Benchmark for SrIrP (P213)

Lattice constant a
- calculated, DFT (PBEsol): 6.309 Å
- experiment: 6.325 Å (powder diffraction)